First-principles data

Task: estimate the HISS result for Be₂PN₃ (space group Cmc2₁) (-0.75% uniaxial strain along [001]).
Answer: calculated smallest valence-to-conduction band gap at the same k-point 7.227 eV

Task: estimate the HSE06+D3(BJ) result for HfTiSe₄ (space group P2/m).
Answer: calculated smallest valence-to-conduction band gap at the same k-point 0.425 eV

Q: What does HSE06 hybrid DFT give for arsenopyrite-type RuSbTe (space group P2₁/c)?
A: The calculated smallest valence-to-conduction band gap at the same k-point is 1.570 eV.
When RuSbTe (P21/c) is measured, the band gap is 0.5 eV.

Task: estimate the WC result for Zr2Pt2SnSi (space group R3m).
Answer: calculated smallest valence-to-conduction band gap at the same k-point 1.374 eV

Q: What does HSE06 hybrid DFT give for CsScTe₂ (space group P6₃/mmc)?
A: The calculated smallest valence-to-conduction band gap at the same k-point is 2.245 eV and the hole effective mass m_h* harmonically averaged over directions is 0.368 m₀.

Task: estimate the AK13 result for ZrSn2N4 (space group R3m).
Answer: calculated smallest valence-to-conduction band gap at the same k-point 1.540 eV

Task: estimate the HSE06 hybrid DFT result for Hg₄MgSe₄Te (space group Imm2).
Answer: calculated smallest valence-to-conduction band gap at the same k-point 0.302 eV

Task: estimate the r2SCAN meta-GGA result for Sc₅YN₆ (space group Pmmm).
Answer: calculated smallest valence-to-conduction band gap at the same k-point 0.374 eV

Task: estimate the HSE06+D3 result for Ga₂TeS (space group P6₃mc).
Answer: calculated smallest valence-to-conduction band gap at the same k-point 1.461 eV

Q: What does GW (G₀W₀@HSE06) give for SbF3 (space group Cmcm)?
A: The calculated smallest valence-to-conduction band gap at the same k-point is 6.706 eV.

Task: estimate the HSE06 hybrid DFT result for MgCdO₂ (space group R-3m).
Answer: calculated smallest valence-to-conduction band gap at the same k-point 3.397 eV

Task: estimate the SCAN+rVV10 result for AgInZrSe₃ (space group P2₁/m).
Answer: calculated smallest valence-to-conduction band gap at the same k-point 0.610 eV

Q: What does N12-SX give for Rb4HIBr2 (space group P2/m)?
A: The calculated smallest valence-to-conduction band gap at the same k-point is 4.321 eV.

Q: What does DD-r2SCANH give for MgCd3Te4 (space group P3m1)?
A: The calculated smallest valence-to-conduction band gap at the same k-point is 2.295 eV.

Task: estimate the HSE06 hybrid DFT result for LuMoO4Cl (space group P-1).
Answer: calculated smallest valence-to-conduction band gap at the same k-point 4.395 eV

Q: What does HISS give for CuGaSeTe (space group Cc)?
A: The calculated smallest valence-to-conduction band gap at the same k-point is 1.848 eV and the hole effective mass m_h* harmonically averaged over directions is 0.275 m₀.
Measurements on CuGaSeTe (I-42d) find a band gap of 1.4 eV (film, optical transmittance and reflectance).

Task: estimate the r2SCAN-L result for SiGeO₄ (space group Cc) (+0.8% biaxial strain in the (001) plane).
Answer: calculated smallest valence-to-conduction band gap at the same k-point 4.883 eV

Task: estimate the GLLB-SC result for dry ice (carbon dioxide).
Answer: calculated smallest valence-to-conduction band gap at the same k-point 11.57 eV

Task: estimate the r2SCAN meta-GGA result for germanium disulphide (GeS₂) (space group P3₁21) (+1.5% biaxial strain in the (0001) plane).
Answer: calculated smallest valence-to-conduction band gap at the same k-point 2.277 eV

Task: estimate the HSE06 hybrid DFT result for Rb₂LuAgCl₆ (space group Fm-3m).
Answer: calculated smallest valence-to-conduction band gap at the same k-point 5.584 eV

Q: What does HSE06 hybrid DFT give for Sr₂PdTeO₆ (space group C2/m)?
A: The calculated smallest valence-to-conduction band gap at the same k-point is 3.216 eV.

Task: estimate the HSE06 hybrid DFT result for Ag₂ZnSiS₂Se₂ (space group Fmm2) (on the lattice of Ag2CdSiS2Se2).
Answer: calculated smallest valence-to-conduction band gap at the same k-point 1.488 eV

Task: estimate the r2SCAN meta-GGA result for Zn₂AlBiO₆ (space group R3) (-2% biaxial strain in the (11-20) plane).
Answer: calculated smallest valence-to-conduction band gap at the same k-point 1.486 eV

Q: What does HSE06 hybrid DFT give for YIrH₆ (space group R-3m)?
A: The calculated smallest valence-to-conduction band gap at the same k-point is 3.803 eV, the hole effective mass m_h* harmonically averaged over directions is 0.295 m₀, the G_VRH is 49.26 GPa, the modulus of elasticity (Hill average) is 123.9 GPa, the elastic stiffness constant C11 is 174.7 GPa and the elastic stiffness constant C12 is 44.55 GPa.

Q: What does HSE06 hybrid DFT give for MgCu₂SiS₃Se (space group Cm)?
A: The calculated smallest valence-to-conduction band gap at the same k-point is 2.679 eV.

Q: What does evGW0@PBEsol give for MgAl₂TiO₆ (space group R3) (-1.2% uniaxial strain along [0001])?
A: The calculated smallest valence-to-conduction band gap at the same k-point is 6.677 eV.

Task: estimate the GW (G₀W₀@HSE06) result for InGa₃P₃As (space group R3m) (-0.5% biaxial strain in the (0001) plane).
Answer: calculated smallest valence-to-conduction band gap at the same k-point 1.461 eV

Task: estimate the HSE06 hybrid DFT result for strontium orthogermanate (Sr₂GeO₄) (space group I4/mmm) (+2% biaxial strain in the (001) plane).
Answer: calculated smallest valence-to-conduction band gap at the same k-point 4.846 eV

Q: What does DFT (PBEsol) give for Ca2Hf3O8 (space group C2/m) (+1.5% shear strain between [100] and [010])?
A: The calculated smallest valence-to-conduction band gap at the same k-point is 4.255 eV.

Task: estimate the B1WC result for BiSbSTeSe (space group Cm).
Answer: calculated smallest valence-to-conduction band gap at the same k-point 0.707 eV

Task: estimate the B3PW91 result for SrCaAgBi (space group F-43m) (on the lattice of SrCaAgSb) (remark: doubtful).
Answer: calculated smallest valence-to-conduction band gap at the same k-point 0.620 eV

Q: What does HSE06 hybrid DFT give for orthorhombic-II hafnium(IV) oxide (-1.2% biaxial strain in the (001) plane)?
A: The calculated smallest valence-to-conduction band gap at the same k-point is 4.981 eV, the energy difference ΔE with respect to the unstrained lattice is 4.226 meV/atom and the mean in-plane stress σ_∥ (positive = tensile) is -5.826 GPa.
In experiments on unstrained HfO2 (phase not stated), the smallest direct gap is 5.9 eV.